Calculated properties

* C$_6$H$_4$F$_8$N$_2$O$_6$ in P-1: r2SCAN+D3(BJ) volume 10.5 Å³ per atom; vs measured: volume = 11.69 Å³/atom (293 K, diffraction)
* NbPd$_6$Cu in Cmmm, Cmmm-type ordering: PET-OMat-S (machine-learned potential) volume 15.2 Å³ per atom
* NbMoSe4 in R3m, at 1.5 GPa: rev-vdW-DF2 volume 20.3 Å³ per atom
* cubic rubidium tantalate: r2SCAN+SOC volume 13.1 Å³ per atom; vs measured: RbTaO3 (C2/m): volume = 16.53 Å³/atom (diffraction)
* LaNiRhSn$_2$ in P4/nmm, biaxially strained by -1.5% in the (001) plane: PET-OMat-S (machine-learned potential) volume 21.0 Å³ per atom
* Ru2Pt7 in P-31m: SevenNet-0 (machine-learned potential) volume 15.4 Å³ per atom
* tungsten digermanide in I4/mmm: MACE-MPA-0 (machine-learned potential) volume 15.5 Å³ per atom
* WPdNi$_6$ in P4/mmm: PET-OMat-S (machine-learned potential) volume 11.9 Å³ per atom
* ZrGe$_5$P$_8$ in I-4: PET-MAD-S 1.6 (machine-learned potential) volume 19.8 Å³ per atom
* Fe$_4$Ti$_3$Si in Im-3m, under an applied pressure of 15 GPa: r²SCAN volume 11.3 Å³ per atom
* In$_3$AlN$_3$As in Pm: PBEsol volume 16.8 Å³ per atom
* molybdenum(VI) oxide in Cc: PET-OMAD-S (machine-learned potential) volume 13.7 Å³ per atom; vs measured: MoO3 (Pnma): volume = 12.68 Å³/atom (diffraction)
* In$_2$ZnN in Cmcm, uniaxial strain ε = -3% along [100]: MACE-MPA-0 (machine-learned potential) volume 17.5 Å³ per atom
* Ca$_2$LiGa$_3$Al$_4$ in P-4m2: PET-OMat-S (machine-learned potential) volume 20.3 Å³ per atom
* Ti$_8$Ir in I4/mmm, under an applied pressure of 8 GPa: r²SCAN volume 15.6 Å³ per atom
* ordered Mo$_{0.75}$W$_{0.25}$Se$_2$ in Pm: r2SCAN+D3(BJ) volume 20.5 Å³ per atom
* Li$_2$Se$_2$SbPS$_2$ in Pm: PET-MAD-S 1.6 (machine-learned potential) volume 21.7 Å³ per atom
* Ti$_5$Co$_6$Ni in Immm, under an applied pressure of 4.5 GPa: PET-MAD-S 1.6 (machine-learned potential) volume 12.0 Å³ per atom
* hexagonal indium(III) nitride, biaxially strained by +0.75% in the (0001) plane: PBEsol volume 15.6 Å³ per atom; vs measured: unstrained InN (P63mc): volume = 15.39 Å³/atom (diffraction)
* Lu$_2$Sc$_3$Ga$_2$N$_7$ in I4mm: r²SCAN volume 11.6 Å³ per atom
* CaPS$_3$ in R-3, uniaxial strain ε = +3% along [1-100]: r2SCAN+D3(BJ) volume 23.7 Å³ per atom
* Li$_2$SnP$_2$ in P-3m1: r²SCAN volume 17.8 Å³ per atom
* Ta$_2$TiMo$_9$ in Immm: HSEsol volume 15.5 Å³ per atom
* TiP-type HfAs in P6$_3$/mmc, biaxially strained by +3% in the (0001) plane: PET-OMat-S (machine-learned potential) volume 20.6 Å³ per atom
* Sc$_4$GaC$_2$Pb in P-6m2: r2SCAN+rVV10 volume 17.8 Å³ per atom
* D019 trititanium aluminide: EAM (force field) volume 17.2 Å³ per atom; vs measured: volume = 16.72 Å³/atom (300 K, diffraction)
* Zr$_4$ZnCdO in P-1: HSE06 volume 18.5 Å³ per atom
* ZrPtGe in Pnma, biaxially strained by -1% in the (001) plane: r²SCAN volume 16.9 Å³ per atom; vs measured: unstrained ZrPtGe (Pnma): volume = 16.91 Å³/atom (295 K, diffraction)
* NbW$_7$ in P4/mmm: r²SCAN volume 16.1 Å³ per atom
* MgCd$_3$S$_3$Se in Pmmm, biaxially strained by +1.5% in the (100) plane: optB88-vdW volume 21.3 Å³ per atom
* FeCoMnNi in P2/m: SevenNet-l3i5 (machine-learned potential) (remark: not the ground state) volume 11.1 Å³ per atom
* Ba$_2$PtNiS$_6$ in Fm-3m, under an applied pressure of 2 GPa: PBEsol volume 20.0 Å³ per atom